First-principles data

formula & space group & system & method & result & measured \\
\hline
Ta₅Re & No. 123 & - & r²SCAN & DOS within ~0.2 eV of EF 0.788 states/eV per atom & - \\
barium silicide (BaSi₂) & No. 191 & - & MN12-SX & DOS within ~0.2 eV of EF 0.509 states/eV per atom; mean Fermi speed 6.578 10⁵ m/s & - \\
In2PdNi & P4/mmm & +6.75% shear strain between [001] and [100] & HSEsol & DOS within ~0.2 eV of EF 0.304 states/eV per atom; mean Fermi speed 9.833 10⁵ m/s; energy relative to the unstrained structure 15.34 meV/atom; stress in shear 4.734 GPa & - \\
Cu7Ag & Fm-3m & - & PBEsol+SOC & DOS within ~0.2 eV of EF 0.316 states/eV per atom & - \\
ZrPtSSe₃ & No. 156 & ε_biax = +2.25% in the (0001) plane & rVV10 & DOS within ~0.2 eV of EF 0.145 states/eV per atom; energy relative to the unstrained structure 10.40 meV/atom; average of the two in-plane principal stresses (tension taken as positive) 3.077 GPa & - \\
TaRhCoZn & No. 119 & pressurized to 5 GPa & r²SCAN & DOS within ~0.2 eV of EF 0.331 states/eV per atom; mean Fermi speed 5.627 10⁵ m/s & - \\
TiTaS₃Se & No. 156 & - & DFT-LDA & DOS within ~0.2 eV of EF 0.434 states/eV per atom & - \\
Ti₅Cu & No. 65 & - & GGA-PBEsol & DOS within ~0.2 eV of EF 1.581 states/eV per atom; Voigt–Reuss–Hill shear modulus 35.59 GPa; Hill Young's modulus EH 96.89 GPa; isotropic Poisson ratio (VRH) 0.361; longitudinal sound speed in the polycrystalline material 5.554 km s⁻¹; shear sound speed (polycrystalline) 2.588 km s⁻¹ & - \\
TiNbZn & No. 44 & using the TiNbAl cell parameters & r²SCAN & DOS within ~0.2 eV of EF 0.652 states/eV per atom; mean Fermi speed 3.469 10⁵ m/s; intraband plasma frequency ωp (isotropic average) 3.712 eV; mean ρ0 × λ over crystal directions 14.27 10⁻¹⁶ Ω m² & - \\
TaWCo₆ & No. 123 & - & r²SCAN & DOS within ~0.2 eV of EF 0.821 states/eV per atom & - \\
ZrVCu2Ge4 & P4mm & on the lattice of NbVCu2Ge4 & DFT-LDA & DOS within ~0.2 eV of EF 0.277 states/eV per atom & - \\
niobium(II) oxide (NbO) & No. 221 & pressurized to 10 GPa & r²SCAN & DOS within ~0.2 eV of EF 0.328 states/eV per atom; intraband plasma frequency ωp (isotropic average) 5.557 eV; mean ρ0 × λ over crystal directions 10.89 10⁻¹⁶ Ω m² & - \\
orthorhombic osmium diboride & - & pressurized to 1.5 GPa & revTPSS & DOS within ~0.2 eV of EF 0.200 states/eV per atom & - \\
RuPt₃ & No. 47 & - & HSE12s & DOS within ~0.2 eV of EF 0.879 states/eV per atom; mean Fermi speed 4.286 10⁵ m/s & - \\
ScNi₂B₂ & No. 15 & - & r2SCAN+rVV10 & DOS within ~0.2 eV of EF 0.510 states/eV per atom & - \\
CuSe2 & P63/mmc & - & GGA-PBEsol & DOS within ~0.2 eV of EF 0.503 states/eV per atom; intraband plasma frequency ωp (isotropic average) 4.370 eV; free-carrier plasma energy in the ab plane 4.011 eV; c-axis unscreened plasma energy 5.013 eV; mean ρ0 × λ over crystal directions 14.52 10⁻¹⁶ Ω m²; in-plane ρ0 × λ (⊥ c) 17.25 10⁻¹⁶ Ω m² & CuSe2 (phase not stated): plasma energy 5.4 eV (approximate, free-carrier part with interband transitions removed, reflectivity Drude-oscillator fit) \\
ScIrGa₂ & No. 63 & ε_[010] = -3%, uniaxial & GGA-PBEsol & DOS within ~0.2 eV of EF 0.563 states/eV per atom; energy relative to the unstrained structure 6.562 meV/atom; uniaxial stress σ (positive in tension) -4.086 GPa & - \\
TiCo₄Al₃ & No. 139 & - & GGA-PBEsol & DOS within ~0.2 eV of EF 0.640 states/eV per atom; near-EF spin polarization 43.53 %; maximum atom-resolved spin moment 0.266 μ_B & - \\
L12 Mn₃Ge & - & - & HSE12s & DOS within ~0.2 eV of EF 0.408 states/eV per atom; near-EF spin polarization -45.88 %; maximum atom-resolved spin moment 4.582 μ_B & ordered moment 0.87 μB (powder, for Mn, saturation magnetisation per Mn) \\
Ta3Al2Si4 & C2 & - & r²SCAN & DOS within ~0.2 eV of EF 0.181 states/eV per atom & - \\
V₃C₄ & No. 71 & using the V₃B₄ cell parameters & MS-PBEl & DOS within ~0.2 eV of EF 0.468 states/eV per atom & - \\
VMo₂B₂ & No. 127 & - & GGA-PBEsol & DOS within ~0.2 eV of EF 0.524 states/eV per atom; Voigt–Reuss–Hill shear modulus 205.2 GPa; Hill Young's modulus EH 504.6 GPa; elastic constant C11 588.3 GPa; elastic constant C12 155.1 GPa; elastic constant C13 186.7 GPa & - \\
TiMoSi₂C₄ & No. 156 & - & r2SCAN+SOC & DOS within ~0.2 eV of EF 0.226 states/eV per atom & - \\
Hf₂In₂N & No. 166 & pressurized to 4 GPa & r2SCAN+SOC & DOS within ~0.2 eV of EF 0.346 states/eV per atom & - \\
Li₃Ga & No. 225 & using the Li₃Au cell parameters & HSE & DOS within ~0.2 eV of EF 0.332 states/eV per atom; mean Fermi speed 9.665 10⁵ m/s & - \\
RhZn₂Ga & No. 123 & - & HSE & DOS within ~0.2 eV of EF 0.309 states/eV per atom; mean Fermi speed 9.765 10⁵ m/s & - \\
AgZr₆Sn & No. 187 & - & r²SCAN & DOS within ~0.2 eV of EF 0.982 states/eV per atom & - \\
Hf₂ZnN & No. 194 & pressurized to 6 GPa & WC & DOS within ~0.2 eV of EF 0.419 states/eV per atom & - \\
Pd3Ag & Pm-3m & - & optB88-vdW & DOS within ~0.2 eV of EF 1.075 states/eV per atom & - \\
RuRhAu₂ & No. 119 & - & DFT-LDA & DOS within ~0.2 eV of EF 1.439 states/eV per atom; mean Fermi speed 2.241 10⁵ m/s; Voigt–Reuss–Hill shear modulus 69.66 GPa; Hill Young's modulus EH 191.4 GPa; elastic constant C11 304.0 GPa; elastic constant C12 234.6 GPa & - \\
manganese aluminium boride MAB phase & - & ε_[100] = +2%, uniaxial & PBEsol+SOC & DOS within ~0.2 eV of EF 0.560 states/eV per atom; maximum atom-resolved spin moment 0.400 μ_B; max. abs. orbital moment on a single atom 0.002 μ_B & unstrained Mn2AlB2 (Cmmm): ordered moment 0.71 μB (for Mn, 1.6 K, neutron powder diffraction) \\
MgZr2Zn & P4/mmm & - & r²SCAN & DOS within ~0.2 eV of EF 0.825 states/eV per atom; intraband plasma frequency ωp (isotropic average) 4.357 eV; free-carrier plasma energy in the ab plane 4.687 eV; c-axis unscreened plasma energy 3.609 eV; mean ρ0 × λ over crystal directions 11.77 10⁻¹⁶ Ω m²; in-plane ρ0 × λ (⊥ c) 10.01 10⁻¹⁶ Ω m² & - \\